Calculated properties

With HSE06, we obtain for ZrTi3Co2Ni2Ge4 (Pm) (under 1.5 GPa pressure) a V/N of 13.9 Å3/atom.
With r2SCAN, we obtain for Sn3SeTe2 (I4/mmm) (under 4 GPa pressure) a V/N of 28.5 Å3/atom.
Calculations on MgLi2GeS4 (I-42m) with PBEsol yield a V/N of 20.3 Å3/atom.
Calculations on C6H4BrNO (P21/c) with r2SCAN+D3(BJ)-ATM yield a calculated minimum vertical band gap of 2.960 eV.
Calculations on Bi3In3ZrTe8 (R-3m) with PBEsol yield a second-order elastic constant C44 of 32.03 GPa, an isotropic Poisson ratio (VRH) of 0.244, a longitudinal sound speed in the polycrystalline material of 2.941 km/s, a transverse sound velocity v_t of the polycrystalline aggregate of 1.712 km/s and an elastic Debye temperature θ_D of 175.7 K.
With HSE06, we obtain for SrMoS3 (Pm-3m) (at 3 GPa) a calculated energy band gap of 0.00 eV.
Calculations on Ga4Al3NAs6 (R3m) with r2SCAN yield a heat of formation of -0.40 eV atom⁻¹.
With PBEsol+DMFT, we obtain for Co5Ni3 (Cmmm) (+0.75% uniaxial strain parallel to [100]) a highest long-lived on-site d-electron moment in the paramagnetic (PM) phase of 1.025 Bohr magnetons, a maximum instantaneous local moment of a d shell of 1.679 Bohr magnetons and a quasiparticle mass renormalization of 2.592.
Calculations on MgHgZnTe3 (Imm2) with HSE06 yield a calculated energy band gap of 1.50 eV.
With LDA, we obtain for SrLa2SnO6 (R3) (remark: doubtful: it includes the strain energy of another functional's geometry) a heat of formation of -3.09 eV atom⁻¹.
When Cu2GeS3 (Cc) is measured, the band gap is 1.65 eV (powder, 295 K, quantum-efficiency edge). With PBEsol+D3(BJ), we obtain for monoclinic Cu2GeS3 a calculated minimum vertical band gap of 0.253 eV.
Calculations on Cu2HgSiS4 (I-42m) (at 8 GPa) with r2SCANh yield a calculated minimum vertical band gap of 1.700 eV.
Calculations on PbHg3Te4 (I-42m) with SevenNet-0 (machine-learned potential) yield a minimum optical phonon frequency ω_min at the Γ point (imaginary modes negative) of 13.03 1/cm.
Calculations on ScNiGa5 (P4/mmm) with mBEEF yield a calculated energy band gap of 0.00 eV.
With SCAN+rVV10, we obtain for Pb2SeS (P-4m2) an average electron effective mass of 0.43 m₀.
With LAK, we obtain for Ti3STe5 (P3m1) a mean density of states in a window of roughly ±0.2 eV centred on E_F of 0.409 states/eV per atom.